DFT results

| crystal | space group | system | theory | remark | volume [Å³/atom] | experimental value |
|---|---|---|---|---|---|---|
| Zr4NiCu | I422, tetragonal | - | MACE-MPA-0 (machine-learned potential) | - | 19.0 | - |
| Ag10PtAu | Fmmm, orthorhombic | +1.5% biaxial strain in the (100) plane | MACE-MPA-0 (machine-learned potential) | - | 18.0 | - |
| Ga2Se2S | Cm | -1.5% biaxial strain in the (100) plane | HSE06+D3(BJ) | - | 20.8 | - |
| Ta5Cr | P4/mmm, tetragonal | - | GGA-PBEsol | - | 16.6 | - |
| SrYB2O6 | R-3 | - | HSE06 | - | 13.4 | - |
| In2Ga3NAs4 | R3m | - | SG4 | - | 22.1 | - |
| GaAlPAs | R3m, rhombohedral | - | HSE06 | - | 21.6 | - |
| Nb3Co | Pm-3n, cubic | - | r²SCAN | - | 16.2 | - |
| Sr2MgGa7 | C222, orthorhombic | - | r²SCAN | - | 21.4 | - |
| B4P2AsSb | P-4m2 | -1.5% uniaxial strain along [001] | TM | - | 13.3 | - |
| Sr2Zn2In2GaSn3 | C2, monoclinic | - | PET-OMat-S (machine-learned potential) | - | 26.9 | - |
| chromium disulfide | Pa-3, cubic | - | r²SCAN | - | 16.0 | - |
| La3Tl3S3Te2Se | Cm, monoclinic | - | r2SCAN+SOC | - | 32.8 | - |
| rock-salt aluminum antimonide | Fm-3m, cubic | - | OFR2 | - | 23.1 | AlSb (F-43m): volume 28.86 Å³/atom (diffraction) |
| InAu2Sb | Pm, monoclinic | -1.5% uniaxial strain along [010] | HSE06 | doubtful: it relaxed to a cell whose proportions differ from the given one's by over 8% | 21.9 | - |
| WPd3 | I4/mmm, tetragonal | - | HISS | - | 14.5 | - |
| HfZrSn2Se8 | P-1 | - | HSE06+D3(BJ) | - | 24.5 | - |
| Rb2CsKAg4Te4 | C2/m, monoclinic | - | r²SCAN | - | 34.9 | - |
| BaAuAl6 | P4/mmm, tetragonal | - | PET-OMAD-S (machine-learned potential) | - | 20.9 | - |
| La2OCl | R-3m, rhombohedral | - | AM05 | - | 20.1 | - |
| HfZr2SSe5 | Cm, monoclinic | - | PET-OMAD-S+D3(BJ) (machine-learned potential) | - | 22.3 | - |
| Ca2BiSb2 | Immm, orthorhombic | - | rev-vdW-DF2 | - | 31.1 | - |
| BaSrCuAs2 | Cmc21 | - | HSE06 | doubtful: this method may have relaxed the cell to another structure than the given one | 29.2 | - |
| IrCuAl2 | Fm-3m, cubic | - | r²SCAN | - | 13.3 | - |